At the SevenNet-0 (machine-learned potential) level, yttrium indium nitride (YInN2) in P3m1 shows a formation energy of -0.74 eV/atom.
According to MACE-MPA-0 (machine-learned potential), KNi2Se2 in I4/mmm has a volume of 19.8 Å³/atom. Experiment gives it a volume of 20.49 Å³/atom (diffraction).
At the PBE level, the (110) rock-salt BaTe surface (7.5 Å thick film) shows an ionization potential of 3.60 eV. In the lab, BaTe (cubic, Fm-3m) shows an ionisation energy of 4.8 eV (298 K, photoelectric threshold).
At the PW91 level, scandium gallium aluminum oxide (ScGaAl2O6) in R3 shows an electron effective mass of 0.49 m_e.
At the PBE level, the (110) Pd2GeSi surface in P4/mmm (4.3 Å thick film) shows a mean distance to the nearest neighbour of 2.543 Å, a distance between the film's outermost nuclei of 2.122 Å and a shortest distance between two atoms of 2.465 Å.
According to PW91, In2PSb in R3m has a volume of 31.7 Å³/atom.
At the PBEsol level, the Ga_Al⁰ defect in gallium aluminum nitride (GaAlN2) in P3m1 (36-atom supercell at -2% equibiaxial strain parallel to (0001), pure elements as reservoirs) shows a formation energy of 1.81 eV.
According to PET-MAD-S 1.6 (machine-learned potential), B2 NiAl in Pm-3m has a volume of 11.7 Å³/atom. Experimentally, NiAl (Pm-3m) has a volume of 11.96 Å³/atom (diffraction).
At the LDA level, LaSO in Cmce shows a volume of 18.6 Å³/atom. Measurements on it find a volume of 19.43 Å³/atom (diffraction).
According to MACE-MPA-0 (machine-learned potential), the (001) rock-salt HfC surface in Fm-3m (18.6 Å thick film) has a surface energy of 2.01 J/m2. In the lab, HfC (phase not stated) shows a mean surface energy of 2.13 J/m² (1723 K, multiphase equilibrium).
At the rSCAN level, barium strontium chloride (Ba2SrCl6) in P-62m (remark: doubtful: it includes the strain energy of another functional's geometry) shows an energy of mixing from BaCl2 and SrCl2 in the P-62m structure of -5.560 meV/atom.
According to PBE, BaHfSbBi in R3m has a lattice constant a of 4.405 Å, a lattice constant c of 23.86 Å, a density of 8.033 g/cm³, a mean distance to the nearest neighbour of 3.108 Å and a shortest distance between two atoms of 2.967 Å.
At the HSE06@PBE level, the (11-20) face of potassium platinum carbide (K2PtC2) in P-3m1 (7.6 Å thick film) shows a calculated smallest direct gap of 1.197 eV.
At the LDA level, the (110) intermetallic SrMgScCd surface in P4mm (10.4 Å thick film) shows a mean distance to the nearest neighbour of 3.003 Å, a distance between the film's outermost nuclei of 8.655 Å and a shortest distance between two atoms of 2.810 Å.
At the PBEsol level, B4N3P in P3m1 shows a lattice constant a of 2.690 Å, a lattice constant c of 9.117 Å, a density of 3.379 g/cm³, a mean distance to the nearest neighbour of 1.607 Å and a shortest distance between two atoms of 1.560 Å.
According to PW91, intermetallic Mg5Au2Zn5 in Pm has a density of states within about 0.4 eV of the Fermi level of 0.317 states/eV per atom.
At the optB88-vdW level, the Li_i⁰ defect in rock-salt CdS (cadmium-rich, 32 atoms/cell) (remark: doubtful: it includes the strain energy of another functional's geometry) shows a formation energy of -0.51 eV.
At the PET-MAD-S 1.6 (machine-learned potential) level, antiperovskite Ca3NP in Pnma shows a formation energy of -1.25 eV/atom.
According to GLLB-SC, SnGe4STe4 in Cm has an electron effective mass of 0.19 m_e.
According to PBEsol+D3, the S_Cl⁰ defect in demicheleite-(Cl) (BiSCl) (24 atoms/cell) has a net spin moment of the cell of 1 μB and a largest spin moment on one atom of 0.623 μB.
According to PET-OMat-S (machine-learned potential), the Ga_Ge defect in GeSi2O6 in C2 (1 of 4 replaced) has a substitution energy of 1.24 eV.
At the SCAN level, MgAl2 in Fd-3m shows a density of states within about 0.4 eV of the Fermi level of 0.386 states/eV per atom.
At the r2SCAN+D3(BJ) level, the (11-20) CdHgSTe surface in P3m1 (6.6 Å thick film) shows an electron affinity of 4.10 eV.
At the PBEsol+D3 level, an isolated sheet of In3Se2S in Cm (1 monolayer) shows a cleavage energy of 0.40 J/m2.
At the SevenNet-l3i5 (machine-learned potential) level, PdNiGe2 in Pmn21 shows a volume of 15.1 Å³/atom.
At the PET-OMat-S (machine-learned potential) level, the As_Sb⁰ defect in Ga3Al3As5Sb in P3m1 (48-atom host supercell, chemical potentials taken from the elemental phases) shows a formation energy of -0.57 eV.
At the LDA level, the (110) intermetallic Li2AgSn surface in Fm-3m (6.7 Å thick film) shows a surface energy of 0.81 J/m2.
According to optB88-vdW, the Cu_Cd defect (site 3 of 4) in Cd6Se5Te in R3 (1 of 12 replaced) has a calculated widest gap near the Fermi level of 0.611 eV and a calculated gap between filled and empty levels of 0.000 eV.
According to GFN1-xTB (tight binding), Ge4Si in I-4m2 has a calculated gap between filled and empty levels of 0.138 eV.
According to PBE+D3(BJ), the (100) Ag2IBr surface in P4/nmm (8.6 Å thick film) (remark: doubtful: it includes the strain energy of another functional's geometry) has a surface energy of 0.32 J/m2.
At the PBE level, the (100) surface of β-Sn in I41/amd (11.9 Å film) shows a surface energy of 0.38 J/m2. Experimentally, Sn (I41/amd) has a mean surface energy of 0.69 J/m².
According to PBE, Sn3SiGe2O12 in P2 has a formation energy of -1.66 eV/atom.